With LDA, we obtain for Ag4 In1 Y1 (space group F-43m, #216) ((001) biaxial strain, ε_∥ = -1.5%, ε_⊥ = 0) a mean nearest-neighbor separation of 2.819 Å, a distance from silver to the closest atom in its first coordination shell of 2.661 Å and a maximum distance from Ag to its first-shell neighbors of 2.690 Å. Calculations on As1 Ga1 In1 Sb1 (space group Pmm2, #25) ((001) biaxial strain, ε_∥ = +1.5%, ε_⊥ = 0) with PBEsol yield an E(ε) − E(0) of 4.037 meV per atom and a mean in-plane stress (negative in compression) of 1.685 GPa. Calculations on ilmenite MgSnO3 with GW (G₀W₀@PBEsol) yield a computed lowest direct band-gap energy E_dir of 4.747 eV. With PBEsol0, we obtain for Ba2 O9 Sr1 Ti3 (space group P3m1, #156) a computed lowest direct band-gap energy E_dir of 4.840 eV. Calculations on Fe1 Mo2 (space group P-3m1, #164) (P-3m1 ordered phase, 50% dissimilar pairs) with vdW-DF-cx yield a V/N of 14.2 Å3/atom. With r²SCAN+D4, we obtain for cuprite Cu2O (strained +3% in shear between [001] and [110]) an electron band mass of 0.91 mₑ. When unstrained Cu2O (Pn-3m) is measured, the electron mass is 0.96 m_e. With MACE-MPA-0+D3(BJ) (machine-learned potential), we obtain for Ag1 Cs1 O1 (space group Cmcm, #63) (remark: without LO-TO splitting) a highest-frequency Γ mode without LO–TO splitting of 500 1/cm. Calculations on Fe1 Pd1 (space group Pm-3m, #221) with MACE-MPA-0 (machine-learned potential) (remark: not the ground state) yield a V/N of 14.4 Å3/atom. Calculations on a 2D sheet of Bi4 S3 Te3 with HSE06 yield a computed bandgap of 1.55 eV. With LDA, we obtain for C6 Ge1 Si7 (space group R3m, #160) (at a pressure of 8 GPa) an electronic DOS in a window of about ±0.4 eV centered on the Fermi energy of 0.123 states/eV per atom. With GW (G₀W₀@PBE), we obtain for Ge1 Si2 (space group I-4m2, #119) (under biaxial strain of +1% in the (001) plane) a computed lowest direct band-gap energy E_dir of 0.893 eV. With rSCAN, we obtain for rocksalt VN a V/N of 8.6 Å3/atom. In experiments on it, the volume is 8.82 Å³/atom (293 K, diffraction). With LDA, we obtain for Nb1 O8 Sc2 Ta1 (space group Pnc2, #30) (remark: doubtful: the result may have an error that comes from the set-up or the analysis) an electron band mass of 1.05 mₑ. Calculations on In2Sb2PAs3 (space group Pmm2) (+3.38% shear strain between [010] and [001]) with PBEsol yield a mean nearest-neighbor separation of 2.694 Å, a distance from antimony to the closest atom in its first coordination shell of 2.668 Å and a maximum distance from Sb to its first-shell neighbors of 3.193 Å. Calculations on C1 Ge1 O1 Sr1 (space group P3m1, #156) with LAK yield a harmonic mean of the directional hole effective masses of 1.924 mₑ. Calculations on Mo1 S1 Se1 Te2 W1 (space group P3m1, #156) with LDA yield a computed lowest direct band-gap energy E_dir of 0.628 eV. With rev-vdW-DF2, we obtain for Ge1 Se2 (space group P-3m1, #164) an electronic DOS in a window of about ±0.2 eV centered on the Fermi energy of 0.318 states/eV per atom and a Fermi velocity averaged over the Fermi surface of 3.345 10⁵ m/s. Calculations on B3 In1 N3 Sb1 (space group Pmm2, #25) (at a pressure of 6 GPa) with PBE+D3(BJ) yield an a of 2.641 Å, a length of lattice vector b of 5.700 Å, a lattice parameter c of 8.002 Å, a density ρ of 4.287 g cm⁻³, a mean nearest-neighbor separation of 1.587 Å and a distance from indium to the closest atom in its first coordination shell of 2.241 Å. Calculations on zincblende AlSb (under biaxial strain of +1% in the (001) plane) with r²SCAN yield a computed bandgap of 1.35 eV. Experiment gives unstrained AlSb (cubic, F-43m) a band gap of 1.62 eV (298 K). Calculations on bcc Fe (space group Im-3m, #229) with WC yield a magnetization M of 2.07 Bohr magnetons per atom. As measured, Fe (Im-3m) has a saturation moment per atom of 2.2 μB (bcc). Calculations on Hg2 S1 Se1 (space group P3m1, #156) ((0001) biaxial strain, ε_∥ = +2.4%, ε_⊥ = 0) with PBEsol yield an E(ε) − E(0) of 10.55 meV per atom and a mean in-plane stress (negative in compression) of 2.674 GPa. Calculations on Rb2TiF6 (space group P-3m1) with PET-MAD-S 1.6 (machine-learned potential) yield a C44 of 14.56 GPa, a ν_H of 0.267, an isotropic aggregate V_P of 3.753 km s⁻¹, a transverse sound velocity v_t of the polycrystalline aggregate of 2.118 km s⁻¹ and a θ_D from elastic constants of 278.8 K. Calculations on Ge1 Ni6 Si5 (space group Pmm2, #25) (under biaxial strain of -3.6% in the (001) plane) with PBEsol yield an a of 2.913 Å, a length of lattice vector b of 3.148 Å, a lattice parameter c of 14.49 Å, a density ρ of 7.061 g cm⁻³, a mean nearest-neighbor separation of 2.324 Å and a distance from silicon to the closest atom in its first coordination shell of 2.309 Å. With PBEsol, we obtain for Cd1 Mn1 Se1 Te1 (space group R3m, #160) (remark: not the ground state) a highest spin moment of any atom of 4.298 μ_B. With LAK, we obtain for AgCuPdSn (space group Pm) an electronic DOS in a window of about ±0.2 eV centered on the Fermi energy of 0.332 states/eV per atom. With PBEsol, we obtain for C1 O2 Sn2 (space group I-4m2, #119) (at a pressure of 3 GPa) a computed lowest direct band-gap energy E_dir of 0.247 eV. With non-SCC DFTB (tight binding), we obtain for 2H-SiC (space group P63mc, #186) a bulk modulus K of 195 GPa. In experiments on SiC (phase not stated), the bulk modulus is 224 GPa. With PBEsol, we obtain for CsCl-type NiGa (under biaxial strain of -3% in the (110) plane) (remark: without LO-TO splitting) a highest-frequency Γ mode without LO–TO splitting of 270 1/cm. With PBEsol, we obtain for Ge2 La1 Ni2 (space group I4/mmm, #139) an E_form of -0.73 eV/atom. Calculations on Cl2 Mo1 N2 W1 (space group P-6m2, #187) with PBE+D3(BJ) yield an a of 2.978 Å, a lattice parameter c of 10.62 Å, a density ρ of 7.707 g cm⁻³ and a mean nearest-neighbor separation of 2.282 Å. Calculations on Cl4 I1 Rb5 (space group P4/mmm, #123) (at a pressure of 1 GPa) with PBE yield an a of 9.417 Å, a lattice parameter c of 4.130 Å, a density ρ of 3.156 g cm⁻³, a mean nearest-neighbor separation of 3.329 Å, a distance from chlorine to the closest atom in its first coordination shell of 3.266 Å and a maximum distance from Cl to its first-shell neighbors of 4.130 Å. Calculations on Hf2 N3 Ti1 (space group Immm, #71) (under biaxial strain of +1.6% in the (001) plane) with PET-OMat-S (machine-learned potential) yield an E(ε) − E(0) of 8.091 meV per atom and a mean in-plane stress (negative in compression) of 7.189 GPa.